Computed values

LaLuAl2O6 (I-42m), +1.5% biaxial strain in the (001) plane, other dimensions held
functional: PBE
calculated minimum direct band gap: 3.964 eV

ordered ZnSe0.5Te0.5 (#160), under uniaxial strain of +2% in the [0001] direction
functional: CHGNet 0.3.0 (machine-learned potential)
softest optical mode frequency at q = 0 (negative if unstable): 35.29 cm^-1

CoPtCu (#156)
functional: PW91
magnetic moment per atom: 0.65 μ_B/atom

BiVO4 (#125), -2% (001) biaxial strain
functional: PBEsol
out-of-plane strain normal to (001): 1.993 %

ordered W0.5Mo0.5N (#164), +2% (11-20) biaxial strain
functional: PET-OMAD-S (machine-learned potential)
energy relative to the unstrained structure: 16.39 meV atom⁻¹
direction-averaged in-plane stress σ_ip (positive for tension): 13.31 GPa

Sb4S3SeTe2, sheet
functional: PET-OMat-S (machine-learned potential)
softest optical mode frequency at q = 0 (negative if unstable): 17.82 cm^-1

Al5PAs4 (Cm)
functional: MACE-MPA-0 (machine-learned potential)
remark: without LO-TO splitting
maximum zone-center phonon frequency (no LO-TO splitting): 393 cm^-1

triclinic NiV2O6
functional: PBEsol
length of lattice vector a: 4.743 angstrom
lattice parameter b: 7.057 angstrom
lattice constant c: 8.686 angstrom
density: 4.514 g/cm^3
average nearest-neighbour interatomic distance: 1.727 angstrom
shortest V–neighbor distance in the first coordination shell: 1.626 angstrom
experiment: a = 4.789, b = 7.162, c = 8.816 Å (powder, X-ray diffraction, on the paper's own axes)